How well do first-principles methods describe YV2Al20 (Fd-3m)?

Debye temperature
- measured: 516 K (CeCr2Al20-type cubic, ceramic, calorimetric, heat capacity)
- measured: 420 K (cubic CeCr2Al20 type, ceramic, calorimetric, heat capacity)
- calculated, r²SCAN: 576 K

Band gap
- measured: 0 eV (a metal, no gap)
- calculated, r²SCAN: 0.00 eV

Volume
- measured: 16.70 Å³/atom (diffraction)
- calculated, r²SCAN: 16.22 Å³/atom